DFT results

HfSe3 in P2_1/m
functional: Boltzmann equation in r²SCAN+rVV10
relative coherence contribution to the lattice thermal conductivity at 300 K (BTE, r2SCAN): 2.26 %
κL,max/κL,min (r2SCAN+vdW, 300 K): 9.4
smallest eigenvalue of the κL tensor at 300 K (r2SCAN-BTE): 0.86 W/mK
mean phonon Γ/ω (r2SCAN+vdW, 300 K): 2.2 %
direction-averaged lattice contribution to the thermal conductivity at 300 K from Boltzmann transport theory at the r2SCAN level: 4.43 W/mK

Pb2AsI in R-3m
functional: Boltzmann equation in r²SCAN+rVV10
relative coherence contribution to the lattice thermal conductivity at 300 K (BTE, r2SCAN): 6.00 %
mean relative phonon linewidth at 300 K (BTE, r2SCAN): 3.50 %

Ga4GeSb2Se in I-42m
functional: Boltzmann equation in r²SCAN+rVV10
relative coherence contribution to the lattice thermal conductivity at 300 K (BTE, r2SCAN): 1.15 %
ratio of κL in the most conductive direction to that in the least conductive at 300 K (Boltzmann transport, r²SCAN): 1.09
smallest eigenvalue of the κL tensor at 300 K (r2SCAN-BTE): 9.32 W/mK
mean relative phonon linewidth at 300 K (BTE, r2SCAN): 0.86 %
average lattice thermal conductivity at 300 K (r2SCAN+rVV10): 9.9 W/mK

wurtzite-derived ZnSiN2
functional: Boltzmann equation in r²SCAN
relative coherence contribution to the lattice thermal conductivity at 300 K (BTE, r2SCAN): 0.41 %
ratio of κL in the most conductive direction to that in the least conductive at 300 K (Boltzmann transport, r²SCAN): 1.19
smallest eigenvalue of the κL tensor at 300 K (r2SCAN-BTE): 50.73 W/mK
mean relative phonon linewidth at 300 K (r2SCAN): 0.8 %
direction-averaged lattice contribution to the thermal conductivity at 300 K from Boltzmann transport theory at the r2SCAN level: 54.38 W/mK

Er2Be2GeO7 in P-421m
functional: Boltzmann equation in r²SCAN
relative coherence contribution to the lattice thermal conductivity at 300 K (BTE, r2SCAN): 10.85 %
mean relative phonon linewidth at 300 K (r2SCAN): 2.5 %
direction-averaged lattice contribution to the thermal conductivity at 300 K from Boltzmann transport theory at the r2SCAN level: 4.42 W/mK

GdBN2 in R-3c
functional: Boltzmann equation in r²SCAN
relative coherence contribution to the lattice thermal conductivity at 300 K (BTE, r2SCAN): 8.57 %
mean relative phonon linewidth at 300 K (BTE, r2SCAN): 1.66 %

BaYCuTe3 in Cmcm
functional: Boltzmann equation in r²SCAN+rVV10
relative coherence contribution to the lattice thermal conductivity at 300 K (BTE, r2SCAN): 8.83 %
ratio of κL in the most conductive direction to that in the least conductive at 300 K (Boltzmann transport, r²SCAN): 2.54
smallest eigenvalue of the κL tensor at 300 K (r2SCAN-BTE): 1.00 W/mK
mean relative phonon linewidth at 300 K (BTE, r2SCAN): 2.62 %
direction-averaged lattice contribution to the thermal conductivity at 300 K from Boltzmann transport theory at the r2SCAN level: 1.62 W/mK

antiperovskite Ca3SnO in Pm-3m
functional: Boltzmann equation in r²SCAN
relative coherence contribution to the lattice thermal conductivity at 300 K (BTE, r2SCAN): 3.68 %
κL,max/κL,min (r2SCAN, 300 K): 1
lattice thermal conductivity along the least conductive direction at 300 K (r2SCAN): 6.84 W/mK
mean relative phonon linewidth at 300 K (r2SCAN): 1.5 %
direction-averaged lattice contribution to the thermal conductivity at 300 K from Boltzmann transport theory at the r2SCAN level: 6.84 W/mK
experimental value: Ca3SnO (Pm-3m): thermal conductivity 1.7 W/(m K) (polycrystal, doped, 290 K, four-contact measurement)

Ba3Cd2P4 in C2/m
functional: Boltzmann equation in r²SCAN+rVV10
relative coherence contribution to the lattice thermal conductivity at 300 K (BTE, r2SCAN): 4.33 %
mean relative phonon linewidth at 300 K (BTE, r2SCAN): 2.15 %

Mg5VN5 in Pbcm
functional: Boltzmann equation in r²SCAN
relative coherence contribution to the lattice thermal conductivity at 300 K (BTE, r2SCAN): 19.73 %
ratio of κL in the most conductive direction to that in the least conductive at 300 K (Boltzmann transport, r²SCAN): 1.37
smallest eigenvalue of the κL tensor at 300 K (r2SCAN-BTE): 4.23 W/mK
mean relative phonon linewidth at 300 K (r2SCAN): 1.9 %
orientationally averaged κ_lat at 300 K from r2SCAN: 5.07 W/mK

Hf6PtC4 in Cmcm
functional: Boltzmann equation in r²SCAN+rVV10
relative coherence contribution to the lattice thermal conductivity at 300 K (BTE, r2SCAN): 1.09 %
mean relative phonon linewidth at 300 K (BTE, r2SCAN): 0.37 %

CuZn2AlSe4 in I-42m
functional: Boltzmann equation in r²SCAN
relative coherence contribution to the lattice thermal conductivity at 300 K (BTE, r2SCAN): 1.52 %
ratio of κL in the most conductive direction to that in the least conductive at 300 K (Boltzmann transport, r²SCAN): 1.05
lattice thermal conductivity along the least conductive direction at 300 K (r2SCAN): 8.21 W/mK
mean relative phonon linewidth at 300 K (BTE, r2SCAN): 1.38 %
direction-averaged lattice contribution to the thermal conductivity at 300 K from Boltzmann transport theory at the r2SCAN level: 8.34 W/mK

AgBTe2 in I-42d
functional: Boltzmann equation in r²SCAN
relative coherence contribution to the lattice thermal conductivity at 300 K (BTE, r2SCAN): 9.74 %
ratio of κL in the most conductive direction to that in the least conductive at 300 K (Boltzmann transport, r²SCAN): 1.26
smallest eigenvalue of the κL tensor at 300 K (r2SCAN-BTE): 1.22 W/mK
mean relative phonon linewidth at 300 K (BTE, r2SCAN): 3.07 %
orientationally averaged κ_lat at 300 K from r2SCAN: 1.43 W/mK

Ca3AlAs3 in Pnma
functional: Boltzmann equation in r²SCAN
relative coherence contribution to the lattice thermal conductivity at 300 K (BTE, r2SCAN): 9.79 %
ratio of κL in the most conductive direction to that in the least conductive at 300 K (Boltzmann transport, r²SCAN): 2.43
smallest eigenvalue of the κL tensor at 300 K (r2SCAN-BTE): 1.52 W/mK
mean relative phonon linewidth at 300 K (BTE, r2SCAN): 1.36 %
orientationally averaged κ_lat at 300 K from r2SCAN: 2.34 W/mK

CsCa(CO3)F in P-62m
functional: Boltzmann equation in r²SCAN
relative coherence contribution to the lattice thermal conductivity at 300 K (BTE, r2SCAN): 21.55 %
ratio of κL in the most conductive direction to that in the least conductive at 300 K (Boltzmann transport, r²SCAN): 1.49
smallest eigenvalue of the κL tensor at 300 K (r2SCAN-BTE): 1.47 W/mK
mean relative phonon linewidth at 300 K (BTE, r2SCAN): 5.09 %
orientationally averaged κ_lat at 300 K from r2SCAN: 1.7 W/mK

LuGaO3 in P63cm
functional: Boltzmann equation in r²SCAN
relative coherence contribution to the lattice thermal conductivity at 300 K (BTE, r2SCAN): 4.05 %
ratio of κL in the most conductive direction to that in the least conductive at 300 K (Boltzmann transport, r²SCAN): 1.20
smallest eigenvalue of the κL tensor at 300 K (r2SCAN-BTE): 14.20 W/mK
mean relative phonon linewidth at 300 K (BTE, r2SCAN): 1.86 %
orientationally averaged κ_lat at 300 K from r2SCAN: 15.16 W/mK

double perovskite Ca3TeO6
functional: Boltzmann equation in r²SCAN
relative coherence contribution to the lattice thermal conductivity at 300 K (BTE, r2SCAN): 15.97 %
ratio of κL in the most conductive direction to that in the least conductive at 300 K (Boltzmann transport, r²SCAN): 1.09
lattice thermal conductivity along the least conductive direction at 300 K (r2SCAN): 3.17 W/mK
mean relative phonon linewidth at 300 K (BTE, r2SCAN): 2.94 %
direction-averaged lattice contribution to the thermal conductivity at 300 K from Boltzmann transport theory at the r2SCAN level: 3.35 W/mK

ordered CdTe0.5Se0.5 in R3m
functional: Boltzmann equation in r²SCAN+rVV10
relative coherence contribution to the lattice thermal conductivity at 300 K (BTE, r2SCAN): 2.00 %
ratio of κL in the most conductive direction to that in the least conductive at 300 K (Boltzmann transport, r²SCAN): 1.02
smallest eigenvalue of the κL tensor at 300 K (r2SCAN-BTE): 3.49 W/mK
mean relative phonon linewidth at 300 K (BTE, r2SCAN): 3.20 %
average lattice thermal conductivity at 300 K (r2SCAN+rVV10): 3.5 W/mK

cubic BP
functional: Boltzmann equation in r²SCAN
relative coherence contribution to the lattice thermal conductivity at 300 K (BTE, r2SCAN): 0.00 %
ratio of κL in the most conductive direction to that in the least conductive at 300 K (Boltzmann transport, r²SCAN): 1.00
smallest eigenvalue of the κL tensor at 300 K (r2SCAN-BTE): 470.26 W/mK
mean relative phonon linewidth at 300 K (BTE, r2SCAN): 0.10 %
orientationally averaged κ_lat at 300 K from r2SCAN: 470.3 W/mK
experimental value: thermal conductivity 490 W/(m K)

ZnGeAsP in I2_12_12_1
functional: Boltzmann equation in r²SCAN+rVV10
relative coherence contribution to the lattice thermal conductivity at 300 K (BTE, r2SCAN): 0.00 %
ratio of κL in the most conductive direction to that in the least conductive at 300 K (Boltzmann transport, r²SCAN): 1.09
smallest eigenvalue of the κL tensor at 300 K (r2SCAN-BTE): 22.35 W/mK
mean relative phonon linewidth at 300 K (BTE, r2SCAN): 0.70 %
direction-averaged lattice contribution to the thermal conductivity at 300 K from Boltzmann transport theory at the r2SCAN level: 23.21 W/mK

AgAlTe2 in I-42d
functional: Boltzmann equation in r²SCAN
relative coherence contribution to the lattice thermal conductivity at 300 K (BTE, r2SCAN): 4.90 %
ratio of κL in the most conductive direction to that in the least conductive at 300 K (Boltzmann transport, r²SCAN): 1.05
smallest eigenvalue of the κL tensor at 300 K (r2SCAN-BTE): 1.58 W/mK
mean relative phonon linewidth at 300 K (BTE, r2SCAN): 2.55 %
orientationally averaged κ_lat at 300 K from r2SCAN: 1.64 W/mK

La2HfO5 in Pnma
functional: Boltzmann equation in r²SCAN
relative coherence contribution to the lattice thermal conductivity at 300 K (BTE, r2SCAN): 7.83 %
ratio of κL in the most conductive direction to that in the least conductive at 300 K (Boltzmann transport, r²SCAN): 2.32
smallest eigenvalue of the κL tensor at 300 K (r2SCAN-BTE): 3.74 W/mK
mean relative phonon linewidth at 300 K (BTE, r2SCAN): 2.36 %
orientationally averaged κ_lat at 300 K from r2SCAN: 5.4 W/mK

Cu3AsSe2S2 in C2
functional: Boltzmann equation in r²SCAN
relative coherence contribution to the lattice thermal conductivity at 300 K (BTE, r2SCAN): 3.26 %
mean relative phonon linewidth at 300 K (BTE, r2SCAN): 3.28 %

AgMgGaSe3 in Cm
functional: Boltzmann equation in r²SCAN
relative coherence contribution to the lattice thermal conductivity at 300 K (BTE, r2SCAN): 5.41 %
ratio of κL in the most conductive direction to that in the least conductive at 300 K (Boltzmann transport, r²SCAN): 1.55
smallest eigenvalue of the κL tensor at 300 K (r2SCAN-BTE): 1.47 W/mK
mean relative phonon linewidth at 300 K (BTE, r2SCAN): 3.32 %
orientationally averaged κ_lat at 300 K from r2SCAN: 1.8 W/mK

AgCuCdSiSe4 in I-4
functional: Boltzmann equation in r²SCAN
relative coherence contribution to the lattice thermal conductivity at 300 K (BTE, r2SCAN): 9.58 %
ratio of κL in the most conductive direction to that in the least conductive at 300 K (Boltzmann transport, r²SCAN): 1.24
smallest eigenvalue of the κL tensor at 300 K (r2SCAN-BTE): 1.01 W/mK
mean relative phonon linewidth at 300 K (BTE, r2SCAN): 4.28 %
direction-averaged lattice contribution to the thermal conductivity at 300 K from Boltzmann transport theory at the r2SCAN level: 1.17 W/mK

HgCd2O3 in R-3m
functional: Boltzmann equation in r²SCAN
relative coherence contribution to the lattice thermal conductivity at 300 K (BTE, r2SCAN): 4.97 %
ratio of κL in the most conductive direction to that in the least conductive at 300 K (Boltzmann transport, r²SCAN): 1.36
smallest eigenvalue of the κL tensor at 300 K (r2SCAN-BTE): 5.12 W/mK
mean relative phonon linewidth at 300 K (r2SCAN): 4.4 %
orientationally averaged κ_lat at 300 K from r2SCAN: 5.74 W/mK

O3-NaScO2
functional: Boltzmann equation in r²SCAN
relative coherence contribution to the lattice thermal conductivity at 300 K (BTE, r2SCAN): 1.68 %
ratio of κL in the most conductive direction to that in the least conductive at 300 K (Boltzmann transport, r²SCAN): 2.22
smallest eigenvalue of the κL tensor at 300 K (r2SCAN-BTE): 6.93 W/mK
mean relative phonon linewidth at 300 K (BTE, r2SCAN): 1.67 %
orientationally averaged κ_lat at 300 K from r2SCAN: 12.6 W/mK

RbGe in I4_1/acd
functional: Boltzmann equation in r²SCAN
relative coherence contribution to the lattice thermal conductivity at 300 K (BTE, r2SCAN): 38.09 %
ratio of κL in the most conductive direction to that in the least conductive at 300 K (Boltzmann transport, r²SCAN): 1.14
smallest eigenvalue of the κL tensor at 300 K (r2SCAN-BTE): 0.35 W/mK
mean relative phonon linewidth at 300 K (BTE, r2SCAN): 3.74 %
direction-averaged lattice contribution to the thermal conductivity at 300 K from Boltzmann transport theory at the r2SCAN level: 0.38 W/mK

Zn2SnSiN4 in Pmn2_1
functional: Boltzmann equation in r²SCAN
relative coherence contribution to the lattice thermal conductivity at 300 K (BTE, r2SCAN): 0.40 %
ratio of κL in the most conductive direction to that in the least conductive at 300 K (Boltzmann transport, r²SCAN): 1.28
smallest eigenvalue of the κL tensor at 300 K (r2SCAN-BTE): 32.32 W/mK
mean relative phonon linewidth at 300 K (r2SCAN): 0.7 %
orientationally averaged κ_lat at 300 K from r2SCAN: 37.92 W/mK

chalcopyrite AgInSe2
functional: Boltzmann equation in r²SCAN
relative coherence contribution to the lattice thermal conductivity at 300 K (BTE, r2SCAN): 13.07 %
κL,max/κL,min (r2SCAN, 300 K): 1.01
lattice thermal conductivity along the least conductive direction at 300 K (r2SCAN): 0.84 W/mK
mean relative phonon linewidth at 300 K (r2SCAN): 6.4 %
direction-averaged lattice contribution to the thermal conductivity at 300 K from Boltzmann transport theory at the r2SCAN level: 0.85 W/mK
experimental value: thermal conductivity 0.99 W/(m K) (polycrystal, 300 K)

InGaAl2O6 in C2/c
functional: Boltzmann equation in r²SCAN
relative coherence contribution to the lattice thermal conductivity at 300 K (BTE, r2SCAN): 8.19 %
ratio of κL in the most conductive direction to that in the least conductive at 300 K (Boltzmann transport, r²SCAN): 1.42
smallest eigenvalue of the κL tensor at 300 K (r2SCAN-BTE): 5.42 W/mK
mean relative phonon linewidth at 300 K (BTE, r2SCAN): 2.37 %
orientationally averaged κ_lat at 300 K from r2SCAN: 6.31 W/mK

wurtzite-derived Zn2PN3
functional: Boltzmann equation in r²SCAN
relative coherence contribution to the lattice thermal conductivity at 300 K (BTE, r2SCAN): 0.63 %
ratio of κL in the most conductive direction to that in the least conductive at 300 K (Boltzmann transport, r²SCAN): 1.25
smallest eigenvalue of the κL tensor at 300 K (r2SCAN-BTE): 26.99 W/mK
mean relative phonon linewidth at 300 K (BTE, r2SCAN): 1.06 %
direction-averaged lattice contribution to the thermal conductivity at 300 K from Boltzmann transport theory at the r2SCAN level: 30.21 W/mK
direction-averaged κL (r2SCAN, 300 K, 20 nm grains): 4.35 W/mK